Computed values

| Formula | Symmetry | expt. | Functional | Result |
|---|---|---|---|---|
| barite-type barium selenate | - | - | r2SCANh | theoretical minimum direct energy gap 6.03 eV; ρ 4.92 g/cm3 |
| Al3BO6 | P-1 | - | r2SCAN | bulk elastic modulus 215 GPa |
| Cu3PdO4 (copper palladium oxide) | P2/c | - | r2SCAN | ΔH_f -0.7 eV/atom |
| TlSbO3 | P63mc | - | HSE06 | theoretical minimum direct energy gap 3.63 eV |
| Cd(OH)2 (cadmium(II) hydroxide) | P-3m1 | Cd(OH)2 (P-3m1): band gap 4.45 eV (nanostructure, 40 nm, optical absorption) | r2SCAN+D3 | theoretical energy gap 2.3 eV |
| TaCoAs (tantalum cobalt arsenide) | Pnma | - | r2SCAN | ΔH_f -0.4 eV/atom |
| Li15Sn2Si (lithium tin silicide) | P6/mmm | - | r2SCAN | bulk elastic modulus 27 GPa |
| intermetallic GdMg3Ag4 | Im-3m | - | r2SCAN | ρ 6.79 g/cm3; decomposition energy (negative if stable) 124 meV per atom; cohesive energy E_c 2.69 eV/atom; total DOS at the Fermi energy 0.51 per eV per atom |
| low-cristobalite aluminum orthophosphate | C2221 | AlPO4 (P3221): electronic permittivity 2.32 (in the basal plane, optical value quoted from Weber's handbook) | r2SCAN | ion-clamped dielectric constant (r²SCAN) 2.15 |
| NaNbO3 (sodium niobium oxide) | Pnma | NaNbO3 (Pbcm): volume 11.88 Å³/atom (diffraction) | PBE | volume per atom 12 Å³ per atom |
| Mn3S14 (manganese sulfide) | P-1 | - | PBE | ΔH_f -0.3 eV/atom |
| Cs4EuBeTe4 (cesium europium beryllium telluride) | I222 | - | PBE | theoretical energy gap 0.4 eV |
| double perovskite barium dysprosium niobate | - | - | r2SCANh | volume per atom 15 Å³ per atom |
| intermetallic UPt2Sn | P63/mmc | - | PBE | volume per atom 21 Å³ per atom |
| Lu2CoGa8 | P4/mmm | - | r2SCAN | ρ 8.61 g/cm3; decomposition energy (negative if stable) -2 meV per atom; cohesive energy E_c 3.74 eV/atom; total DOS at the Fermi energy 0.35 per eV per atom |
| BaGa2Se4 (barium gallium selenide) | I422 | - | HSE06 | theoretical minimum direct energy gap 3.13 eV |